formula, symmetry, system, measured, method, remark, result
HgZn5Te6, R3, "gallium-for-zinc substitution (site 1 of 3), 1-in-10 replacement", -, DFT (PBEsol), -, calculated largest energy gap near the Fermi level 0.534 eV; calculated E_LUMO − E_HOMO 0.000 eV
KBr3, R-3m, -, -, hybrid DFT (HSE06), -, calculated largest energy gap near the Fermi level 3.113 eV; calculated E_LUMO − E_HOMO 3.113 eV
CuInTe2, I-42d, "Zn substituting for Cu, 1 in 8", undoped CuInTe2 (I-42d): band gap 0.95 eV, hybrid DFT (HSE06), -, calculated largest energy gap near the Fermi level 0.894 eV; calculated E_LUMO − E_HOMO 0.000 eV
La2NbO5, I4/m, "neutral F interstitial, 32-atom cell", -, hybrid DFT (HSE06), doubtful, calculated largest energy gap near the Fermi level 1.689 eV